Experiment gives TiO2 (P42/mnm) a volume of 10.39 Å³/atom (diffraction). At the GFN1-xTB (tight binding) level, TiO2 (titania) (space group P6_3/mmc, No. 194) shows a volume per atom of 21.2 A^3/atom.
At the DFT (r2SCAN) level, ScTi2AlO6 (space group R3, No. 146) shows a volume per atom of 10.4 A^3/atom.